formula; space group; lab value; functional; result
Magnéli phase V5O9; -; volume = 9.99 Å³/atom (diffraction); r2SCAN+U; cell volume per atom 10.2 Å³/atom
hexagonal Gd2O2S; P-3m1; ordered moment = 6.78 μB (powder, for Gd, 1.8 K, magnetisation plateau above 12 T); GGA-PBE; "maximum local moment m_max 6.79 μB; magnetization 0.00 T; energy gain of the FM state over the most stable alternative spin configuration -8 meV per magnetic atom"
Mg3Cd3(BO3)4; R3; -; r2SCANh; net magnetic moment μ 0.00 μB/atom
wurtzite-derived CdGeN2; -; -; an optimally tuned hybrid (PBE-based, with a spin-orbit correction); calculated optimally tuned hybrid-functional separation between the lowest direct gap and the fundamental gap 0.00 eV
TiO2; Pmmn; TiO2 (phase not stated): formation enthalpy = -939.7 kJ/mol, or -3.246 eV/atom (298.15 K); r2SCAN+rVV10; enthalpy of formation -3.31 eV/atom
K3InP2; Ibam; -; HSE; calculated band gap 1.50 eV
BeAlB; F-43m; -; r²SCAN; cell volume per atom 10.1 Å³/atom
Rh2VSi; I4/mmm; -; GGA-PBE; "maximum local moment m_max 0.89 μB; magnetization 0.24 T; absolute spin polarisation at the Fermi level 75 %; energy gain of the FM state over the most stable alternative spin configuration 9.8 meV per magnetic atom"